Crystal, Symmetry, System, Theory, Result, observed
Mg₂GeO₄ (magnesium orthogermanate), Fd-3m, -, AFQMC on the volume (with the RPA's size correction and r2SCAN's curve), AFQMC bulk modulus 180.4 GPa; AFQMC atomic volume 10.04 Å^3/atom, "bulk modulus 179 GPa (spinel, single crystal, 298 K, adiabatic), volume 10.01 Å³/atom (diffraction)"
Mn₂CoRhAs₂, Pm, -, r²SCAN, modulus of rigidity 59 GPa; elastic modulus 151 GPa, -
Zn₂SnGeP₄, I-4, -, r²SCAN, modulus of rigidity 49 GPa; elastic modulus 121 GPa, -
K₂NaAlAs₂, Ibam, -, HSE, calculated band gap 1.95 eV, -
Cs₂(N₃)Cl, P4/mbm, (100) slab, r2SCAN+rVV10, γ_surf 0.26 J m-2, -
LiPtBi, F-43m, -, MS2, net magnetization 0.00 μB/atom, -
BaCaSn, Pnma, -, r2SCAN+rVV10, calculated band gap 0.48 eV, -
Mn₄Fe₂Ga₃, C2/m, -, r²SCAN, highest magnetic moment on any atom 3.71 Bohr magnetons; saturation magnetic polarisation J_s 0.57 T; spin polarization ratio at the Fermi energy (absolute value) 14 %; energy by which FM order is favored over the best competing order -52 meV per magnetic atom, -
P4O7Se, P-1, (1-10) surface, r2SCAN+D4, γ_surf 0.14 J m-2, -
Te₄O₉, R-3, -, r²SCAN, E_f -1.03 eV atom⁻¹, -
Mg₂SeS, P-4m2, -, diffusion Monte Carlo on cohesion (with LDA's fixed nodes), DMC cohesive energy 3.72 eV atom⁻¹, -
La₅Ir₁₉P₁₂, P-62m, -, r²SCAN, E_f -0.85 eV atom⁻¹, -
cubic perovskite sodium magnesium hydride, -, -, r²SCAN, calculated band gap 3.39 eV, -
ThFe4Co, P-6m2, -, r²SCAN, mean atomic volume 15.2 Å^3/atom, -
Y₃Au₄Zn₂, Amm2, (102) slab, r²SCAN, γ_surf 1.14 J m-2, -
B27-titanium monoboride, -, -, r²SCAN, E_f -0.89 eV atom⁻¹, formation enthalpy -160.25 kJ/mol (298 K)